DFT results

* ZrZnIn2 [P4/mmm, No. 123]: r2SCAN meta-GGA lattice constant a 4.320 Å, lattice constant c 4.287 Å, density 8.016 g/cm³, mean distance to the nearest neighbour 3.043 Å, mean distance from In to its 12 nearest neighbours 3.047 Å
* CaMn2P2 [P-3m1, No. 164], uniaxially strained by -1.5% along [0001]: r2SCAN meta-GGA lattice constant a 3.895 Å, lattice constant c 6.706 Å, density 3.994 g/cm³, mean distance to the nearest neighbour 2.436 Å, shortest distance from Mn to its first shell of neighbours 2.319 Å, longest distance from Mn to its first shell of neighbours 2.356 Å; vs experiment: unstrained CaMn2P2 (P-3m1): a = 4.096, c = 6.848 Å (X-ray diffraction)
* FePtNi10 [C2/m, No. 12], uniaxially strained by -2.4% along [010]: r2SCAN meta-GGA lattice constant a 7.174 Å, lattice constant b 6.927 Å, lattice constant c 5.634 Å, density 10.49 g/cm³, mean distance to the nearest neighbour 2.450 Å, shortest distance from Pt to its first shell of neighbours 2.493 Å
* CH4 [I-43m, No. 217], under 1.5 GPa pressure: HSE06+D3 (remark: doubtful: two programs disagree under rVV10) lattice constant a 4.241 Å, change in volume -18.83 %
* Mg2ZnO3 [Cc, No. 9], -2.4% (001) biaxial strain: r2SCAN meta-GGA lattice constant a 5.447 Å, lattice constant b 9.423 Å, lattice constant c 5.656 Å, density 3.918 g/cm³, mean distance to the nearest neighbour 1.946 Å, shortest distance from Zn to its first shell of neighbours 1.960 Å
* NaCl-type ZrP: r2SCAN meta-GGA lattice constant a 5.290 Å, density 5.483 g/cm³, mean distance to the nearest neighbour 2.645 Å, mean distance from P to its 6 nearest neighbours 2.645 Å; vs experiment: a = 5.27 Å (NaCl type), density = 5.43 g/cm³ (α, X-ray)
* PbZn3Se2Te2 [Amm2, No. 38]: r2SCAN meta-GGA lattice constant a 4.199 Å, lattice constant b 9.626 Å, lattice constant c 11.15 Å, density 6.014 g/cm³, mean distance to the nearest neighbour 2.571 Å
* SrAl2Sb2 [R-3m, No. 166]: r2SCAN meta-GGA lattice constant a 4.380 Å, lattice constant c 27.27 Å, density 4.236 g/cm³, mean distance to the nearest neighbour 2.788 Å
* ordered In0.2Ga0.2Al0.6P [Imm2, No. 44]: r2SCAN meta-GGA lattice constant a 3.927 Å, lattice constant b 3.927 Å, lattice constant c 27.81 Å, density 3.255 g/cm³, mean distance to the nearest neighbour 2.390 Å
* ordered In0.5Ga0.5Se0.75Te0.25 [R3m, No. 160]: r²SCAN+D3(BJ) lattice constant a 3.969 Å, lattice constant c 50.02 Å, density 5.355 g/cm³, mean distance to the nearest neighbour 2.568 Å
* ordered GeS0.2Se0.4Te0.4 [Cm, No. 8]: r2SCAN meta-GGA lattice constant a 7.677 Å, lattice constant b 4.014 Å, lattice constant c 16.35 Å, density 5.352 g/cm³, mean distance to the nearest neighbour 2.625 Å, β of the conventional cell 95.22 °
* SnPbGe3Si3 [Pm], +2% biaxial strain in the (001) plane: r2SCAN meta-GGA lattice constant a 5.991 Å, lattice constant b 4.203 Å, lattice constant c 8.169 Å, density 5.070 g/cm³, mean distance to the nearest neighbour 2.489 Å, shortest distance from Pb to its first shell of neighbours 2.696 Å
* In2AlAs2Sb [I-4m2, No. 119], under 1.5 GPa pressure: r2SCAN meta-GGA lattice constant a 4.288 Å, lattice constant c 18.13 Å, density 5.264 g/cm³, mean distance to the nearest neighbour 2.583 Å, shortest distance from As to its first shell of neighbours 2.490 Å, longest distance from As to its first shell of neighbours 2.635 Å
* Li2TlI3 [P-4m2, No. 115], under 3 GPa pressure: r2SCAN meta-GGA lattice constant a 4.176 Å, lattice constant c 10.48 Å, density 5.440 g/cm³, mean distance to the nearest neighbour 2.798 Å, shortest distance from I to its first shell of neighbours 2.634 Å, longest distance from I to its first shell of neighbours 2.663 Å
* ordered Sn0.25Si0.75 [P3m1, No. 156], uniaxially strained by -3% along [0001]: r2SCAN meta-GGA lattice constant a 4.044 Å, lattice constant c 6.488 Å, density 3.668 g/cm³, mean distance to the nearest neighbour 2.399 Å, shortest distance from Si to its first shell of neighbours 2.326 Å, longest distance from Si to its first shell of neighbours 2.556 Å
* ordered PbS0.2Se0.8 [C2/m, No. 12]: r2SCAN meta-GGA lattice constant a 14.39 Å, lattice constant b 4.340 Å, lattice constant c 10.63 Å, density 7.954 g/cm³, mean distance to the nearest neighbour 3.043 Å, β of the conventional cell 119.5 °
* VMo5 [Cmmm, No. 65]: r2SCAN meta-GGA lattice constant a 4.414 Å, lattice constant b 9.362 Å, lattice constant c 4.418 Å, density 9.653 g/cm³, mean distance to the nearest neighbour 2.699 Å
* BaAgSn3 [I4mm]: DFT (PBEsol) lattice constant a 4.994 Å, lattice constant c 11.23 Å, density 7.133 g/cm³, mean distance to the nearest neighbour 2.938 Å
* PtSn4 [Ccce, No. 68]: r2SCAN meta-GGA lattice constant a 6.461 Å, lattice constant b 11.46 Å, lattice constant c 6.459 Å, density 9.305 g/cm³, mean distance to the nearest neighbour 2.801 Å, mean distance from Pt to its 8 nearest neighbours 2.808 Å; vs experiment: a = 6.426, b = 11.381, c = 6.397 Å (diffraction, on the paper's own axes)
* PN2F5 [P1], at 3 GPa: rVV10 (remark: doubtful) lattice constant a 4.433 Å, lattice constant b 4.672 Å, lattice constant c 5.197 Å, change in volume -17.64 %
* MgHgSn2P4 [I-4], -1.6% uniaxial strain along [001]: HSE06 hybrid DFT lattice constant a 5.937 Å, lattice constant c 11.35 Å, density 4.867 g/cm³, mean distance to the nearest neighbour 2.523 Å, shortest distance from Hg to its first shell of neighbours 2.572 Å, longest distance from Hg to its first shell of neighbours 2.572 Å
* YScO4 [Cm, No. 8], under 3 GPa pressure: HSE06 hybrid DFT lattice constant a 6.651 Å, lattice constant b 3.522 Å, lattice constant c 5.905 Å, density 4.777 g/cm³, mean distance to the nearest neighbour 1.901 Å, shortest distance from Y to its first shell of neighbours 2.190 Å
* Ti3S3Se2Te [R3, No. 146], under 0.5 GPa pressure: r²SCAN+D3(BJ) lattice constant a 6.049 Å, lattice constant c 18.04 Å, density 4.578 g/cm³, mean distance to the nearest neighbour 2.471 Å, shortest distance from Se to its first shell of neighbours 2.562 Å, longest distance from Se to its first shell of neighbours 2.562 Å
* CaPb2SnTe4 [P2/m, No. 10]: HSE06 hybrid DFT lattice constant a 7.911 Å, lattice constant b 4.557 Å, lattice constant c 7.914 Å, density 6.690 g/cm³, mean distance to the nearest neighbour 3.210 Å, β of the conventional cell 109.5 °